Simulation summary

β-lead dioxide by LDA → volume 13.8 Å³ per atom [measured: volume 13.87 Å³/atom (diffraction)]
GdNiPb2 [P4/nmm] by r²SCAN (remark: doubtful: it includes the strain energy of another functional's geometry) → formation energy -0.33 eV per atom
SnMoS4 [P2/m, #10] by rVV10 → density of states within about 0.2 eV of the Fermi level 0.388 states/eV per atom, shear modulus (Hill average) 25.58 GPa, Young's modulus (Hill average) 63.81 GPa, Poisson's ratio (Hill average) 0.247
FeGe2SeTe2 [C2/m, #12] by GGA-PBEsol (remark: doubtful: the cell's symmetry or starting geometry may have kept it from a lower structure) → density of states within about 0.4 eV of the Fermi level 0.731 states/eV per atom, largest spin moment on one atom 2.886 μB
BaV2SnO6 [P4/mmm, #123] by HSE06 → computed band gap 0.00 eV
AlSeF [P-1, #2] by r2SCAN+D3(BJ) → bulk modulus 28 GPa
BaSrRhGe [R3m, #160] by PBEsol+DMFT → largest lasting moment of a d shell in the paramagnet 0.080 μB, largest instantaneous moment of a d shell 1.076 μB, mass enhancement of the quasiparticles 1.045
ordered Ti0.125Zr0.875 [Immm, #71], on the lattice of ScZr7 by GGA-PBEsol → density of states within about 0.2 eV of the Fermi level 1.179 states/eV per atom